Simulation summary

## C1 Hf1 N2 Ti2 in Imm2, orthorhombic, (010) face, d_slab = 6.5 Å
PBE results
remark: doubtful: it includes the strain energy of another functional's geometry
surface energy γ: 1.4 J/m²

## Li4C2PN3 in Amm2, (110) surface, 4.0 Å film
PBE results
remark: doubtful: it includes the strain energy of another functional's geometry
surface energy γ: 0.1 J/m²

## ordered YSc₁.₅In₀.₅AlN₄ in Pm, monoclinic
PET-MAD-S 1.6 (machine-learned potential) results
polycrystalline transverse sound velocity: 4.666 km/s
θD from elastic constants: 682.3 K

## Bi1 Br1 O2 Sr1 in Cmcm, orthorhombic
SevenNet-l3i5 (machine-learned potential) results
atomic volume: 22 Å³ per atom
measured: volume = 20.88 Å³/atom (diffraction)

## Co in Fm-3m, (111) surface, 8.1 Å film
optB88-vdW results
remark: doubtful: it includes the strain energy of another functional's geometry
surface energy γ: 2.4 J/m²
measured: Co (Fm-3m): mean surface energy = 2.282 J/m² (high temperature, near melting point)

## ordered Sn₀.₅Ge₀.₅ in Pmma, orthorhombic, (001) face, 6.3-Å-thick slab passivated with hydrogen
PBE results
electron affinity: 4.4 eV

## ordered AlAs₀.₂₅P₀.₇₅ in P4̄3m, cubic
MACE-MPA-0+D3(BJ) (machine-learned potential) results
bulk modulus: 100 GPa

## InGa2AlO6 in R3
HSEsol results
calculated width of the largest electronic gap close to EF: 4.623 eV
calculated HOMO-LUMO gap: 4.623 eV

## Al1 B5 N6 in P6̄2m, hexagonal
LDA results
remark: doubtful: it includes the strain energy of another functional's geometry
formation energy per atom: -1.3 eV/atom

## Ba1 Fe2 O8 P2 in P1̄, triclinic, (100) face, d_slab = 12.1 Å
PBE results
maximum local spin moment: 3.608 μB

## Nb in Im-3m, (110) surface, 7.0 Å film
MEAM (force field) results
surface energy γ: 2.3 J/m²
measured: Nb (Im-3m): mean surface energy = 2.1 J/m² (high temperature, printed temperature unit doubtful)

## Sb2SeTe2 in Pm
HSE06@PBE results
remark: doubtful: the gap is so narrow that the bands may be crossed or inverted
calculated VBM–CBM gap: 0.1 eV
measured: Sb2SeTe2 (alloy, R-3m): band gap = 0.24 eV (300 K, infrared transmission)

## TiN (titanium mononitride) in I4/mmm, tetragonal, ε_biaxial = +0.75%, strain plane (001)
PBEsol results
average DOS within approximately ±0.4 eV of the Fermi level: 0.412 states/eV per atom

## Re3N in P-6m2, (11-20) surface, 5.6 Å film
PBEsol results
surface energy γ: 4.0 J/m²

## tetragonal CaTiO3 in I4/mcm
PET-MAD-S 1.6 (machine-learned potential) results
atomic volume: 11 Å³ per atom
measured: volume = 11.76 Å³/atom (298 K, diffraction)

## InS (indium monosulfide) in C2/m, monoclinic
HSE06@PBE results
calculated Eg^dir: 2.142 eV
measured: InS (Pnnm): smallest direct gap = 2.45 eV (single crystal, 290 K, electroreflectance)

## VOF (vanadium(III) oxyfluoride) in Pmmn, orthorhombic, 2D sheet, 1-layer-thick film
PBE+D3(BJ) results
magnetic moment per atom: 0.7 μB/atom

## Ru11Pt in Pmm2, Fe substituting for Ru (site 1 of 7), 4.55% Fe
PBE results
average DOS within approximately ±0.4 eV of the Fermi level: 0.946 states/eV per atom
spin polarization near the Fermi level: 2.54 %
maximum local spin moment: 2.157 μB

## full-Heusler LiIrGa₂, (110) face, d_slab = 6.4 Å
r2SCAN results
surface energy γ: 1.1 J/m²

## CoCl₂ (cobalt(II) chloride), neutral chlorine vacancy (VCl) in a sheet, supercell size: 36 atoms
PBE results
M_tot per cell: 35 μB
maximum local spin moment: 2.483 μB

## ordered TiTa₀.₅Nb₀.₅Ru₄Al₂ in I4/mmm, tetragonal
SCAN results
remark: doubtful
average DOS within approximately ±0.4 eV of the Fermi level: 0.446 states/eV per atom

## Ca3 S2 Se1 in P6̄m2, hexagonal
r²SCAN+rVV10 results
remark: doubtful: it includes the strain energy of another functional's geometry
formation energy per atom: -2.4 eV/atom

## Mg3CdO4 in C2/m
SevenNet-0 (machine-learned potential) results
atomic volume: 11 Å³ per atom

## orthorhombic tridymite (SiO2) in C2221, (110) surface, 4.4 Å film
LDA results
remark: doubtful: it includes the strain energy of another functional's geometry
surface energy γ: 0.6 J/m²
measured: SiO2 (phase not stated): mean surface energy = 0.287 J/m² (surface free energy in vacuo)

## Ir1 La1 Si3 in I4mm, tetragonal, platinum on the iridium site (PtIr), 1 in every 5 substituted
PBEsol results
average DOS within approximately ±0.4 eV of the Fermi level: 0.329 states/eV per atom

## LaS (lanthanum monosulfide) in Immm, orthorhombic
PBE results
atomic volume: 26 Å³ per atom
measured: LaS (Fm-3m): volume = 25.08 Å³/atom (diffraction)

## Cd1 Pb1 Te2 in R3̄m, rhombohedral
PBE results
average DOS within approximately ±0.4 eV of the Fermi level: 0.157 states/eV per atom

## Pt3 Si4 Zr1 in Pm, monoclinic, neutral zirconium vacancy (VZr), relative to the pure elements, supercell of 32 atoms
PET-MAD-S 1.6 (machine-learned potential) results
E_f: 2.1 eV

## Ag1 Cu1 In4 in I422, tetragonal, lithium on the copper site (LiCu), 1 in every 4 substituted
PBEsol results
average DOS within approximately ±0.4 eV of the Fermi level: 0.372 states/eV per atom

## Li2 N4 Sb1 Ta1 in C2/m, monoclinic, (010) face, d_slab = 4.6 Å
PBE results
surface energy γ: 1.8 J/m²

## As3 B1 In2 in Cm, monoclinic
PBE+D4 results
average DOS within approximately ±0.4 eV of the Fermi level: 0.048 states/eV per atom

## ordered Sb₂Se₁.₅Te₁.₅ in C2/m, monoclinic
PET-OMat-S (machine-learned potential) results
atomic volume: 33 Å³ per atom